DFT results

In experiments on K (Im-3m), the shear modulus is 1.3 GPa (bcc), the Young's modulus is 3.53 GPa (bcc), the C11 is 3.71 GPa (bcc, single crystal, 295 K, adiabatic) and the C12 is 3.14 GPa (bcc, single crystal, 298 K). Within PBEsol, cubic potassium (#229) is found to have a density of states within about 0.2 eV of the Fermi energy of 0.734 states/eV per atom, a Fermi-surface average of v_F of 8.373 10⁵ m/s, a G_Hill of 1.31 GPa, a polycrystalline Young's modulus (Hill) of 3.52 GPa, an elastic stiffness coefficient c11 of 4.21 GPa and an elastic stiffness coefficient c12 of 3.50 GPa.
Within PBEsol, tetragonal BiCuSeO (#129) (at 5 GPa) is found to have an atomic volume of 16.0 Å^3/atom.
Within HSE06@PBE, rhombohedral ordered In₁.₅Al₀.₅O₃ (#146) (-0.8% uniaxial strain along [0001]) is found to have a calculated E_g of 3.13 eV.
Experiment gives ZnS (P63mc) a band gap of 3.91 eV (2H, 2 K, gap at Gamma). Within GW (G₀W₀@PBE), wurtzite zinc sulphide is found to have a calculated direct band gap of 3.434 eV.
Within PBE, tetragonal FePd₆Au (#123) (+1% biaxial strain in the (110) plane) is found to have a unit-cell edge length a of 3.953 Å, a lattice constant c of 7.920 Å, a density ρ of 11.96 g cm⁻³, an average nearest-neighbor distance ⟨d_NN⟩ of 2.740 Å, a shortest Pd–neighbor distance in the first coordination shell of 2.730 Å and a longest Pd bond length in the first coordination shell of 2.868 Å.
orthorhombic Cs₂Pb₂Cl₃Br₃ (#47) was studied in PBEsol, where its E_form equals -1.47 eV per atom.
Within PBE+D2, SbBN2 (P-3m1) (remark: doubtful: it includes the strain energy of another functional's geometry) is found to have an E_form of 0.49 eV per atom.
Within PBE, tetragonal Ba₂ZrTiO₆ (#99) (started as Cm) is found to have an atomic volume of 14.3 Å^3/atom.
cubic YHg (#221) (on the lattice of YZn) was studied in PBEsol, where its elastic stiffness coefficient c44 equals 55.99 GPa, its direction-averaged Drude plasma frequency equals 4.884 eV, its ρ_0λ averaged over transport directions equals 9.784 10⁻¹⁶ Ω m², its Poisson's ratio (Voigt–Reuss–Hill average) equals 0.378, its polycrystalline longitudinal elastic wave velocity v_l equals 3.890 km s⁻¹ and its polycrystalline shear wave velocity equals 1.724 km s⁻¹.
Within PET-MAD-S 1.6 (machine-learned potential), MgCdSe2 (P3m1) (on the lattice of MgCdS2) is found to have a lowest optical phonon frequency at Γ (imaginary shown as negative) of 23.07 cm⁻¹.
Within PBE, tetragonal Hf₃NbO₈ (#115) (+1% biaxial strain in the (001) plane) is found to have an atomic volume of 11.4 Å^3/atom.
Experiment gives SrTiO3 (Pm-3m) a band gap of 3.2 eV (bulk). cubic STO (#221) was studied in GW (G₀W₀@PBE), where its calculated E_g equals 3.31 eV.
monoclinic Sc₂YLuO₆ (#6) was studied in PBE0, where its calculated E_g equals 5.46 eV.
Within PBEsol, tetragonal PtHgPb₄ (#97) (remark: without LO-TO splitting) is found to have a top zone-centre optical mode of 154 cm⁻¹.
In the lab, unstrained KMgSb (P4/nmm) shows a volume of 31.65 Å³/atom (diffraction). Within PET-OMat-S (machine-learned potential), tetragonal KMgSb (#129) (-2% biaxial strain in the (001) plane) is found to have an atomic volume of 31.8 Å^3/atom.
CaV2O6 (Fm-3m) was studied in r2SCAN, where its atomic volume equals 11.3 Å^3/atom.
Cs2PbGeI6 (P4/mmm) (at 1.5 GPa) was studied in PBE, where its calculated E_g equals 0.59 eV.
GaAlP2 (P-4m2) (at 1.5 GPa) was studied in PBEsol, where its atomic volume equals 20.0 Å^3/atom.
Experimentally, MgSiO3 (Pbca) has a volume of 10.39 Å³/atom (diffraction). monoclinic magnesium metasilicate (#8) was studied in MACE-MPA-0 (machine-learned potential), where its atomic volume equals 10.9 Å^3/atom.
Within PBE, monoclinic Al₅InGa₂Sb₂As₆ (#6) (-2% uniaxial strain along [010]) is found to have a hole effective mass (harmonic mean over directions) of 0.279 mₑ.
Within SevenNet-0 (machine-learned potential), rhombohedral ordered Cd₀.₂Zn₀.₈O (#160) is found to have an elastic stiffness coefficient c44 of 24.42 GPa, a Poisson's ratio (Voigt–Reuss–Hill average) of 0.383, a polycrystalline longitudinal elastic wave velocity v_l of 5.314 km s⁻¹, a polycrystalline shear wave velocity of 2.318 km s⁻¹ and a θ_D from elastic constants of 329.3 K.
As measured, unstrained NaI (Fm-3m) has a volume of 33.90 Å³/atom (diffraction). Within PBEsol, NaI (Fm-3m) (+1.2% biaxial strain in the (001) plane) is found to have an atomic volume of 33.3 Å^3/atom.
Within LDA, rhombohedral ScGa₂AlO₆ (#146) (-2.25% biaxial strain in the (0001) plane) is found to have an atomic volume of 9.4 Å^3/atom.
monoclinic MgCdZn₂Te₄ (#8) (+2.25% biaxial strain in the (001) plane) was studied in PBE+D3(BJ), where its calculated direct band gap equals 1.314 eV.